Computed values

* Ti2AlC MAX phase in P63/mmc: r2SCAN √⟨u²⟩ per Cartesian component for Ti at 0 K 0.037 Å, √⟨u²⟩ per Cartesian component for Al at 0 K 0.055 Å, √⟨u²⟩ per Cartesian component for C at 0 K 0.051 Å
* wurtzite AlSb in P63mc: r2SCAN+rVV10 pressure coefficient of the highest-frequency mode 6.7 cm-1/GPa, γ_i of the highest-frequency mode 1.17, minimum Grüneisen coefficient of vibrational modes with wavenumbers of at least 50 cm-1 0.9, bulk modulus 57 GPa [observed: AlSb (F-43m): bulk modulus = 58.2 GPa]